formula, space group, observed, theory, volume [Å³ per atom]
CaPb4Te5, #87, -, r2SCAN+rVV10, 34.0
Sc2HfO5, C2/m, -, r²SCAN, 13.3
Y3Bi2Te3, P4/nmm, -, r2SCAN+rVV10, 29.9
Ge3P4, #215, -, r²SCAN, 20.4
BeW6O12, R3, -, r²SCAN, 12.2
GeMg4Si, #65, -, r²SCAN, 24.7
MoO3 (molybdenum trioxide), #26, MoO3 (Pnma): volume 12.69 Å³/atom (diffraction), r²SCAN, 13.7
SiClF3, R3m, -, r2SCAN+rVV10, 18.0
calciborite (CaB2O4), Pccn, volume 10.35 Å³/atom (diffraction), r²SCAN, 10.3
Sr3Bi2O6, R3c, -, r2SCANh, 17.9
CdMgS2, #160, -, HSE06+D3, 23.1
GeTe (germanium telluride), #36, GeTe (Fm-3m): volume 26.81 Å³/atom (diffraction), r2SCAN+D4, 28.7
MnAlB, Cmcm, -, r²SCAN, 10.5
Sc2S3 (scandium(III) sulfide), #167, -, r2SCAN+rVV10, 21.0
C6Hf5Sc, #123, -, r²SCAN, 12.5
CoNi4, #87, -, r²SCAN, 10.5
half-Heusler CoSnTa, -, -, r2SCAN+rVV10, 17.1
BaInO6SbSr, #146, -, HSE, 13.8
AlGe2Ru2, #116, -, r2SCAN+rVV10, 15.1
H4NiSm, #63, -, r²SCAN, 8.6
TiNb2Cu, P4/nmm, -, r²SCAN, 16.1
B6GdMgRu, #55, -, r²SCAN, 10.0
Ga3Mo2S7, #174, -, r2SCAN+rVV10, 20.7
C2HfW, #166, -, r²SCAN, 11.2